Calculated properties

Formula	Symmetry	Functional	E_f [eV atom⁻¹]	experiment
NiSi	F-43m	GGA-PBE	0.23	NiSi (Pnma): formation enthalpy -86.3 kJ/mol